Formula; Space group; Case; Method; Remark; Result; experimental value
monoclinic Gd2CuTiO6; P21/m, No. 11; -; r2SCAN+U; -; "mass per unit volume 7.47 g/cm³; formation energy with respect to competing phases 30 meV atom⁻¹"; -
monoclinic CdZnGa3As3S2; Cm, No. 8; -; r2SCAN; -; heat of formation -0.61 eV/atom; -
Y4In2O9; Cmc21; -; HSE06; -; volume per atom 14.2 Å^3/atom; -
hexagonal Zr4P3Te; P-6m2, No. 187; spin-orbit: if heavy; the Boltzmann equation for a metal (on r2SCAN's electron-phonon coupling, with PBEsol's spin-orbit correction); -; "resistivity due to phonon scattering at 300 K, calculated with the r2SCAN functional and any correction for spin-orbit interaction 30.98 μΩ-cm; r2SCAN electron-phonon resistivity at 300 K in the lowest-resistivity direction, including any SOC correction 25.63 μΩ-cm; ratio of worst-direction to best-direction resistivity in r2SCAN, after any SOC correction 2.07; r2SCAN electron mean free path at 300 K, including any spin-orbit correction 7.0 nm; Drude relaxation time at 300 K (r2SCAN, with any spin-orbit correction) 12.0 fs; electrical resistivity of a square nanowire 8 nm wide at 300 K (r2SCAN, with any SOC correction) 43.0 μΩ-cm"; -
ilmenite-type ZnSiO3; R-3; -; r2SCAN; -; "high-frequency relative permittivity 3.54; frequency of the lowest-lying optic mode at the zone centre 147 1/cm; highest Γ-point phonon frequency including LO–TO splitting 918 1/cm; average polar-mode frequency ⟨ω⟩ 254 1/cm"; -
tetragonal ZnGeAs2; P-4m2, No. 115; temperature: 300; Boltzmann equation in PET-MAD, on a structure that the potential relaxed and DFT didn't; -; "relative coherence contribution to the lattice thermal conductivity at 300 K (BTE, machine-learned potential) 0.22 %; relative contribution of four-phonon processes to the scattering of heat-carrying modes at 300 K, from the Boltzmann transport equation with a machine-learned potential 9.7 %; thermal-conductivity-weighted median phonon mean free path at 300 K from the BTE with a machine-learning interatomic potential 156.4 nm; aa component of the lattice thermal conductivity tensor at 300 K (phonon Boltzmann equation, ML interatomic potential) 28.26 W/m-K; lattice thermal conductivity along the b axis at 300 K from the Boltzmann transport equation with a machine-learning potential 28.26 W/m-K; MLIP-based BTE lattice thermal conductivity along c at 300 K 24.08 W/m-K"; ZnGeAs2 (I-42d): thermal conductivity = 11 W/(m K) (300 K)
Cu3TaTe4; P-43m; temperature: 300, bands: hse06, carriers: holes, doping: 19; strained cells' levels (r2SCAN, without spin-orbit coupling); -; deformation potential E_def of the valence band 1.2 eV; -
monoclinic Cs2NaNiPd2RhTe6 (001) surface; C2/m, No. 12; treated as non-magnetic; r2SCAN+rVV10; -; ionization energy 2.68 eV; -
trigonal Zr7Se12; P-31m, No. 162; -; r2SCAN, for the best-conducting or the mean polarisation; above a zero of ε1 at 0.88 eV that is too damped to count; energy of the lowest-lying plasmon mode for the most conducting or the mean polarization 19.00 eV; -
monoclinic Cr16O23; P2, No. 3; -; r2SCAN+U; -; heat of formation -2.29 eV/atom; -
D022 TaPt3; I4/mmm; -; r2SCAN; -; "α²F-weighted log-average phonon energy from r2SCAN 13.7 meV; electron–phonon coupling constant times mean square phonon energy 49 meV²"; -
tetragonal SiSeS; I-42d, No. 122; temperature: 300; Boltzmann equation in PET-MAD, on a structure that the potential relaxed and DFT didn't; -; "mean LTC at 300 K (phonon Boltzmann equation, machine-learned force field) 1.27 W/m-K; highest principal lattice thermal conductivity at 300 K from the Peierls–Boltzmann equation with a machine-learned force field 1.31 W/m-K; LTC in the most thermally resistive direction at 300 K from the phonon Boltzmann equation with MLIP force constants 1.20 W/m-K; highest-to-lowest directional ratio of lattice thermal conductivity κl at 300 K obtained by solving the BTE with a machine learning potential (MLP) 1.09; directionally averaged lattice thermal conductivity κL of the isotopically pure crystal at 300 K from the phonon BTE with an ML potential 1.29 W/m-K; mode-averaged relative phonon linewidth ⟨Γ/ω⟩ (MLFF + BTE, 300 K) 1.10 %"; -
rhombohedral HgB2Se2; R-3m, No. 166; -; HSE06+D3; -; heat of formation -0.16 eV/atom; -
orthorhombic CsYZnTe3; Cmcm, No. 63; temperature: 300; r2SCAN; -; κph ∥ c (300 K, BTE, r2SCAN) 0.94 W/m-K; -
trigonal MnCrNbO6; P312, No. 149; -; r2SCAN; -; bulk elastic modulus 256 GPa; -
Sc2GaSi; P21/m; -; r2SCAN; -; heat of formation -0.79 eV/atom; -
trigonal K5Li2Sr2Te3; P-3m1, No. 164; -; r2SCAN+rVV10; -; "mass per unit volume 2.20 g/cm³; formation energy with respect to competing phases 70 meV atom⁻¹; E_coh 2.53 eV/atom; density of states at the Fermi level 0.37 per eV per atom"; -
orthorhombic GaI; Cmcm, No. 63; -; rev-vdW-DF2; -; "mass per unit volume 5.06 g/cm³; formation energy with respect to competing phases -33 meV atom⁻¹"; -
tetragonal Hf3GeO8 (112) surface; I-42m, No. 121; -; r2SCAN; -; surface energy σ 1.52 J/m²; -
SiPF7; R3m; (21-31) surface; r2SCAN+rVV10; -; surface energy σ 0.10 J/m²; -
hexagonal LaSbSiO6; P6322, No. 182; temperature: 300; r2SCAN; -; "lattice contribution to the thermal conductivity at 300 K, maximized over direction (Boltzmann equation, r2SCAN functional) 11.51 W/m-K; isotropic average of the lattice thermal conductivity tensor at 300 K without isotopic disorder (phonon Boltzmann equation, r2SCAN meta-GGA) 11.13 W/m-K; four-phonon scattering rate of heat-carrying phonons normalized to their total rate at 300 K (Boltzmann equation, r2SCAN functional) 2.5 %; Λ50 at 300 K (phonon BTE, r2SCAN) 50.9 nm; lattice thermal conductivity along the a axis at 300 K from the Boltzmann transport equation with r2SCAN 11.51 W/m-K; lattice contribution to the thermal conductivity along b at 300 K (Boltzmann transport, r2SCAN meta-GGA) 11.51 W/m-K"; -
monoclinic RbSr10SnSb9; Cc, No. 9; -; HSE06; -; computed energy band gap 0.96 eV; -
rhombohedral Cu4Ga3Ge; R3, No. 146; -; r2SCAN; -; volume per atom 13.9 Å^3/atom; -
CaGe; Cmcm; start: r²SCAN; G0W0 from r2SCAN; -; "hot-electron lifetime at 2 eV (G0W0) 4.0 fs; inelastic mean free path of electrons at 2 eV from one-shot GW 1.8 nm; hot-hole lifetime at 2 eV (G0W0) 4.8 fs; inelastic scattering length of holes at 2 eV in the G0W0 approximation 1.8 nm; inelastic mean free path of electrons at 5 eV from one-shot GW 0.6 nm"; -